Computed values

Formula & Symmetry & System & Functional & Remark & Result & lab value \\
\hline
ordered Hg$_{0.5}$Zn$_{0.5}$S & P3m1, No. 156 & - & PBEsol & without LO-TO splitting & highest Γ-point phonon frequency 332 cm⁻¹ & - \\
HfRuRhAl & F$\bar{4}$3m, No. 216 & - & LDA & - & lowest optical phonon frequency at Γ (imaginary shown as negative) 184.9 cm⁻¹ & - \\
CsCl-type barium telluride & - & (001)-plane biaxial strain: -1.5%, cell clamped out of plane & PBEsol & doubtful & relative permittivity ε$_r$ (electronic contribution, averaged over directions) 9.834; static refractive index n(0) averaged over directions 3.136 & unstrained BaTe (Fm-3m): refractive index = 2.52 (at 535 nm); unstrained BaTe (rock-salt, Fm-3m): electronic permittivity = 5.66 \\
RbBrCl2 & R-3m & - & r2SCAN & without LO-TO splitting & highest Γ-point phonon frequency 272 cm⁻¹ & - \\
LaYGeSe & R3m & - & PET-MAD-S 1.6 (machine-learned potential) & without LO-TO splitting & highest Γ-point phonon frequency 183 cm⁻¹ & - \\
trigonal cesium bismuth bromide & - & - & evGW0@r²SCAN & - & calculated E$_g$ 4.35 eV & optical gap = 2.84 eV (spectroscopic ellipsometry) \\
SnSi$_6$C & Pm, No. 6 & (100)-plane biaxial strain: -2.25%, cell clamped out of plane & HISS & - & strain energy 15.58 meV per atom; mean in-plane stress (negative in compression) -6.796 GPa & - \\
Ni$_5$Ag$_3$ & Cmmm, No. 65 & at the lattice parameters of Pd$_5$Ag$_3$ & MVS & doubtful & mean density of states in a window of roughly ±0.2 eV centred on E$_F$ 1.670 states/eV per atom & - \\
Ba$_2$SrLa$_3$Ca$_6$ & I4mm, No. 107 & +3% biaxial strain parallel to (110) & HSE06 & - & calculated E$_g$ 0.00 eV & - \\
CaLaPd2Sb2 & P-3m1 & - & HSE06 & - & atomic volume 25.0 Å3/atom & - \\
YNbO4 & P2/c & - & SOGGA & - & calculated E$_g$ 3.39 eV & YNbO4 (monoclinic fergusonite, C2/c): band gap = 4.56 eV (powder, 300 K, diffuse reflectance) \\
Mg$_2$CdO$_3$ & Immm, No. 71 & - & r2SCAN & - & lowest optical phonon frequency at Γ (imaginary shown as negative) 134.7 cm⁻¹; relative permittivity ε$_r$ (electronic contribution, averaged over directions) 3.782; static refractive index n(0) averaged over directions 1.945 & - \\
Rb$_2$PbCd$_2$Se$_4$ & C2/m, No. 12 & - & HSE06 & - & E$_{form}$ -0.92 eV per atom & - \\
W$_3$N$_2$ & R$\bar{3}$m, No. 166 & - & r2SCAN & - & E$_{form}$ 0.05 eV per atom & - \\
ScPt$_2$Zn$_3$ & P6/mmm, No. 191 & - & r2SCAN & without LO-TO splitting & highest Γ-point phonon frequency 290 cm⁻¹ & - \\
HfZrTi2Ni4Ge4 & Pm & +1.12% shear strain between [010] and [001] & PBEsol & - & strain energy 0.541 meV per atom; shearing stress 1.000 GPa & - \\